Calculated properties

We ran r²SCAN+rVV10 on NaTiVTe4 (P1) and found that its volume is 28.5 Å³/atom.
We ran r2SCAN on Nb4SnB2As (P-6m2) and found that its volume is 15.7 Å³/atom.
We ran r2SCAN on AlH₂P₃O₁₀ (P2₁/c) and found that its volume is 11.0 Å³/atom. When it is measured, the volume is 11.01 Å³/atom (diffraction).
We ran r2SCAN on Sc₅Pt₄Cu (P4/mmm) and found that its volume is 17.6 Å³/atom.
We ran r2SCAN on Ru2Ga13 (P-1) and found that its volume is 16.7 Å³/atom.
When InHfS₂ (R3m) is calculated with r2SCAN, the volume is 23.7 Å³/atom.
When C₆H₂₀I₄N₂O₂Pb (P2₁/c) is calculated with r²SCAN+rVV10, the volume is 12.5 Å³/atom. As measured, C6H20I4N2O2Pb (P21/c) has a volume of 12.84 Å³/atom (173 K, diffraction).
We ran r2SCAN on Na3Li2AtO6 (C2/m) and found that its volume is 11.2 Å³/atom.
When La₂CuTi₃O₁₀ (I-4m2) is calculated with r²SCAN+U, the volume is 12.1 Å³/atom.
We ran r2SCAN on Ca3Cu2Zn2Si4 (Immm) and found that its volume is 18.7 Å³/atom.
When Sr3Au2Ga4 (C2/m) is calculated with r2SCAN, the volume is 25.4 Å³/atom.
When TlHfTaO₆ (P4₂nm) is calculated with r2SCAN, the volume is 12.9 Å³/atom.